{"formula": "Sb4Se3Te3", "case": "sheet, +1.5% biaxial strain in its plane", "xc": "HSE06@PBE", "theoretical band gap [eV]": 0.53}
{"formula": "TaNb3C2N2", "sg": "No. 6", "xc": "r2SCAN", "theoretical band gap [eV]": 0.00}
{"formula": "PbBi2TiO6", "sg": "R3", "case": "-1% biaxial strain in the (0001) plane", "xc": "PBE0", "theoretical band gap [eV]": 3.76}
{"formula": "beta-Si3N4", "sg": "No. 176", "case": "+2.25% (0001) biaxial strain, out-of-plane dimension fixed", "xc": "HSE06@PBE", "theoretical band gap [eV]": 5.70, "lab value": "unstrained Si3N4 (amorphous): band gap 5.0 eV (approximate value)"}
{"formula": "Mg2ZnO3", "sg": "No. 164", "case": "uniaxially strained by -0.5% along [0001]", "xc": "GW (G0W0@PBE)", "theoretical band gap [eV]": 5.09}
{"formula": "In2ScGaO6", "sg": "No. 187", "case": "lattice fixed to that of In2ScAlO6", "xc": "HSE06", "theoretical band gap [eV]": 3.73}
{"formula": "B2 NiGa", "case": "-3% (110) biaxial strain, out-of-plane dimension fixed", "xc": "revTPSS", "theoretical band gap [eV]": 0.00}
{"formula": "GeBi3SbTe7", "sg": "P3m1", "case": "-1.2% biaxial strain in the (0001) plane", "xc": "HSE06@PBE", "theoretical band gap [eV]": 0.87}
{"formula": "Bi2Sb2S3Te3", "sg": "R3m", "xc": "HSE06", "theoretical band gap [eV]": 0.62}
{"formula": "NaCdP", "sg": "No. 186", "xc": "BLYP", "remark": "doubtful: the gap is so narrow that the bands may be crossed or inverted", "theoretical band gap [eV]": 0.04}
{"formula": "GaAl6As7", "sg": "No. 160", "case": "strained +3.38% in shear between [0001] and [1-100]", "xc": "PBE", "theoretical band gap [eV]": 1.11}
{"formula": "ordered Sn0.2Si0.8C", "sg": "No. 156", "case": "+1.5% (11-20) biaxial strain, out-of-plane dimension fixed", "xc": "B3LYP", "theoretical band gap [eV]": 2.07}
{"formula": "Sc2InN3", "sg": "P-3m1", "xc": "GW (G0W0@PBE)", "theoretical band gap [eV]": 2.05}
{"formula": "InGa5P3As3", "sg": "No. 156", "case": "under 4.5 GPa", "xc": "HSE06@PBE", "theoretical band gap [eV]": 1.63}
{"formula": "B2S2Te", "sg": "No. 109", "case": "under 4.5 GPa", "xc": "WC", "theoretical band gap [eV]": 1.75}
{"formula": "cubic perovskite BaZrO3", "case": "+2.25% axial strain along [001] at fixed cross-section", "xc": "HSE06@PBE", "theoretical band gap [eV]": 4.90, "lab value": "unstrained BaZrO3 (Pm-3m): band gap 5.1 eV (powder, UV-vis diffuse reflectance)"}
{"formula": "ordered In0.375Al0.625N", "sg": "No. 8", "xc": "BLYP+D3", "theoretical band gap [eV]": 1.76}
{"formula": "HfZr2TiO8", "sg": "P-42m", "xc": "PBEsol", "theoretical band gap [eV]": 3.34}
{"formula": "Al3V2As3", "sg": "R32", "case": "spins alternating (10-11) planes", "xc": "PBEsol", "theoretical band gap [eV]": 0.00}
{"formula": "3C-SiC", "sg": "F-43m", "case": "-1% biaxial strain in the (111) plane", "xc": "HSE06", "theoretical band gap [eV]": 2.32, "lab value": "unstrained SiC (cubic 3C zincblende, F-43m): band gap 2.4 eV"}
{"formula": "akimotoite (MgSiO3)", "sg": "No. 148", "xc": "HSE06", "theoretical band gap [eV]": 7.58, "lab value": "MgSiO3 (enstatite, Pbca): band gap 8.8 eV (300 K, normal-incidence specular reflectance)"}
{"formula": "TaLiS2", "sg": "No. 194", "xc": "PBE", "theoretical band gap [eV]": 0.16}
{"formula": "HfWSe4", "case": "ultrathin sheet", "xc": "PBEsol", "theoretical band gap [eV]": 0.00}
{"formula": "α-SnO", "case": "-0.8% equibiaxial strain in (100)", "xc": "LDA", "theoretical band gap [eV]": 0.00, "lab value": "unstrained SnO (P4/nmm): band gap 0.7 eV"}